Computed values

D022 vanadium trialuminide (on the r2SCAN structure) was studied in RPA, where its ΔH_f equals -0.31 eV/atom. In experiments on it, the formation enthalpy is -111 kJ/mol (at 298 K, by calorimetry).

Within r2SCAN+D4, hexagonal Mn-Sn compound Mn₃Sn (space group P6₃/mmc, No. 194) is found to have a ΔH_f of -0.05 eV/atom.

TlBiTe2 (space group R-3m) was studied in revPBE, where its ΔH_f equals -0.33 eV/atom.

Within PBE+D3, hexagonal Zn₂Mo₃O₈ (zinc molybdenum oxide) (space group P6₃mc, No. 186) is found to have a ΔH_f of -1.80 eV/atom.